First-principles data

- HfSn2GeO8 (Cm): DD-r²SCANH+SOC calculated widest gap near the Fermi level 5.784 eV, calculated gap between filled and empty levels 5.784 eV
- Sc2Se3 (P-31c), neutral O interstitial, 40-atom cell: HSE06 hybrid DFT calculated widest gap near the Fermi level 1.816 eV, calculated gap between filled and empty levels 1.816 eV; vs expt.: undoped Sc2Se3 (Fddd): band gap = 2.13 eV
- KScTi2O6 (C2/c): HSE06 hybrid DFT calculated widest gap near the Fermi level 5.013 eV, calculated gap between filled and empty levels 5.013 eV
- SrCu2O2 (Fddd, No. 70), copper-site selenium, 1/12 substitution: rev-vdW-DF2 calculated widest gap near the Fermi level 1.466 eV, calculated gap between filled and empty levels 0.000 eV; vs expt.: undoped SrCu2O2 (I41/amd): band gap = 3.3 eV (298 K)
- Y2Sc3In3N8 (Cmm2, No. 35), neutral nitrogen monovacancy (next to 1 In, 3 Sc and 2 Y), 32 atoms per supercell: r2SCAN meta-GGA calculated widest gap near the Fermi level 1.173 eV, calculated gap between filled and empty levels 0.000 eV
- HgZn3S4 (Pm, No. 6), sulfur-site phosphorus (site 3 of 4), 1/16 substitution: HSE06 hybrid DFT calculated widest gap near the Fermi level 2.155 eV, calculated gap between filled and empty levels 0.000 eV
- ScIn2AlO6 (C2/m, No. 12), scandium-site lutetium, 1/4 substitution: B1WC calculated widest gap near the Fermi level 2.917 eV, calculated gap between filled and empty levels 2.917 eV
- Cd6ZnS7 (F222, No. 22), cadmium-site gallium (site 1 of 3), 1/12 substitution: DFT (PBEsol) calculated widest gap near the Fermi level 0.897 eV, calculated gap between filled and empty levels 0.000 eV
- Cs2NaAlF6 (Fm-3m, No. 225), fluorine-site hydrogen, 1/24 substitution: r²SCAN+rVV10 calculated widest gap near the Fermi level 6.200 eV, calculated gap between filled and empty levels 6.200 eV
- Rb2ThSnS4 (P2/m, No. 10), rubidium-site cesium (site 2 of 2), 1/8 substitution: DD-PBE0 calculated widest gap near the Fermi level 2.327 eV, calculated gap between filled and empty levels 2.327 eV
- CaMn2SnO6 (R3, No. 146): r2SCAN meta-GGA (remark: doubtful) calculated widest gap near the Fermi level 0.663 eV
- Ba6HfO8 (Fm-3m, No. 225): r2SCAN meta-GGA calculated widest gap near the Fermi level 2.796 eV, calculated gap between filled and empty levels 2.796 eV
- Pb6SnS3Se4 (P1, No. 1): HSE06 hybrid DFT calculated widest gap near the Fermi level 0.455 eV, calculated gap between filled and empty levels 0.455 eV
- La2GeBr2 (P-3m1, No. 164): HSE06+D3(BJ) calculated widest gap near the Fermi level 0.600 eV, calculated gap between filled and empty levels 0.600 eV
- KVS2O8 (R-3, No. 148), neutral native vanadium interstitial, 36 atoms per supercell: r²SCANh calculated widest gap near the Fermi level 2.643 eV, calculated gap between filled and empty levels 0.000 eV, net spin moment of the cell 11 μB, largest spin moment on one atom 2.345 μB
- BaH2TeO2F4 (Pmn21, No. 31), tellurium-site antimony, 1/4 substitution: RS-DDH (remark: doubtful) calculated widest gap near the Fermi level 3.858 eV; vs expt.: undoped BaH2TeO2F4 (Pmn21): optical gap = 5.9 eV
- HfSSe, sheet: HSE06 hybrid DFT calculated widest gap near the Fermi level 1.470 eV, calculated gap between filled and empty levels 1.470 eV
- Sr2CuCrO3S (P4/nmm, No. 129), copper-site nickel, 25% Ni doping: HSEsol (remark: doubtful: the run may have ended in a false, metastable or unconverged electronic or spin state) calculated widest gap near the Fermi level 1.011 eV, calculated gap between filled and empty levels 0.000 eV
- Ag2CdGeS4 (Pmn21), Re substituting for Ge, 1 in 4: LC-ωPBE (remark: doubtful) calculated widest gap near the Fermi level 6.136 eV; vs expt.: undoped Ag2CdGeS4 (Pna21): band gap = 2.32 eV (UV/vis/NIR diffuse reflectance)
- Si5GeSn4 (I-4m2), neutral Si-on-Sn antisite (site 1 of 2), 30-atom cell: HSE06 hybrid DFT calculated widest gap near the Fermi level 0.787 eV, calculated gap between filled and empty levels 0.787 eV
- KAg2FeV2O8 (P-3, No. 147): HSE06 hybrid DFT (remark: not the ground state) calculated widest gap near the Fermi level 3.105 eV, calculated gap between filled and empty levels 3.105 eV, largest spin moment on one atom 4.199 μB; vs expt.: ordered moment = 3 μB (for Fe, 1.5 K, neutron powder diffraction)
- Sc2GaAlN4 (Pm), Zn substituting for Ga, 1 in 4: DD-RSH-CAM (remark: doubtful) calculated widest gap near the Fermi level 2.295 eV
- wurtzite MgTe (P63mc): HSE06 hybrid DFT calculated widest gap near the Fermi level 3.338 eV, calculated gap between filled and empty levels 3.338 eV; vs expt.: band gap = 3.49 eV (β, wurtzite, direct)
- InAl2BP4 (R3m, No. 160): r²SCAN0+SOC calculated widest gap near the Fermi level 1.692 eV, calculated gap between filled and empty levels 1.692 eV
- SnB2TiO6 (R-3, No. 148): DD-r²SCANH calculated widest gap near the Fermi level 3.591 eV, calculated gap between filled and empty levels 3.591 eV
- brownmillerite-type C2A, aluminum-site niobium (4-fold site), 1/8 substitution: HSE06 hybrid DFT calculated widest gap near the Fermi level 2.667 eV, calculated gap between filled and empty levels 2.438 eV
- Mg2SeI2, free-standing 2D crystal: HSE06 hybrid DFT calculated widest gap near the Fermi level 3.528 eV, calculated gap between filled and empty levels 3.528 eV
- tetradymite-type Sb2SeTe2 (R-3m), In substituting for Sb, 1 in 14: HSE06+D3(BJ) calculated widest gap near the Fermi level 0.722 eV, calculated gap between filled and empty levels 0.722 eV; vs expt.: undoped Sb2SeTe2 (R-3m): band gap = 0.34 eV (296 K, optical transmission)
- Rb2CuCl2Br2 (P21/c, No. 14): HSE06 hybrid DFT calculated widest gap near the Fermi level 2.965 eV; vs expt.: Rb2CuCl2Br2 (Cmce): optical gap = 1.88 eV (powder, called the band gap by the source)
- SrWO4 (C2/c), Ag substituting for W, 1 in 4: r2SCAN meta-GGA (remark: doubtful) calculated widest gap near the Fermi level 2.390 eV
- BiTeO4 (P1, No. 1): DFT (PBEsol) calculated widest gap near the Fermi level 2.284 eV, calculated gap between filled and empty levels 2.284 eV
- perovskite copper(II) selenite: HSE12 (remark: doubtful) calculated widest gap near the Fermi level 3.999 eV; vs expt.: CuSeO3 (phase not stated): band gap = 3.9 eV